{"formula": "trigonal AgSnGaF6", "sg": "#149", "case": "at a pressure of 5 GPa", "xc": "AM05", "calculated direct band gap [eV]": 2.490}
{"formula": "trigonal InGaN2", "sg": "#156", "case": "-3% [0001] uniaxial strain, lateral dimensions fixed", "experiment": "In0.5Ga0.5N (alloy, wurtzite, P63mc): band gap = 1.75 eV (film, 295 K, optical absorption)", "xc": "DFT-LDA", "calculated direct band gap [eV]": 0.527}
{"formula": "monoclinic Sn2ZrF8", "sg": "#12", "case": "(001) in-plane biaxial strain of -2.4%", "xc": "DD-RSH-CAM", "calculated direct band gap [eV]": 6.734}
{"formula": "orthorhombic Cs2H2FBr3", "sg": "#42", "xc": "HSE06 hybrid DFT", "calculated direct band gap [eV]": 5.154}
{"formula": "AuBS2", "sg": "I-42d", "xc": "RS-DDH", "calculated direct band gap [eV]": 2.457}
{"formula": "orthorhombic Sc5Ga3N8", "sg": "#47", "xc": "r2SCAN0", "calculated direct band gap [eV]": 2.782}
{"formula": "orthorhombic HgZnS2", "sg": "#31", "xc": "DFT-LDA", "calculated direct band gap [eV]": 0.469}
{"formula": "trigonal Ba3HfZrTiO9", "sg": "#156", "case": "(0001) in-plane biaxial strain of +1%", "xc": "M06-SX", "calculated direct band gap [eV]": 4.781}
{"formula": "trigonal ZnAl2SnO6", "sg": "#164", "case": "(0001) in-plane biaxial strain of +2.4%", "xc": "PBE0", "calculated direct band gap [eV]": 1.074}
{"formula": "orthorhombic MgZn3Se4", "sg": "#25", "xc": "r2SCAN meta-GGA", "calculated direct band gap [eV]": 2.146}
{"formula": "Al2PSb", "sg": "R3m", "xc": "HSE06 hybrid DFT", "calculated direct band gap [eV]": 1.241}
{"formula": "Mg4TeSe3", "sg": "Pm-3m", "case": "-1% biaxial strain in the (111) plane", "xc": "HSE06 hybrid DFT", "calculated direct band gap [eV]": 1.975, "elastic strain energy [meV per atom]": 1.826, "average in-plane stress (tensile positive) [GPa]": -1.353}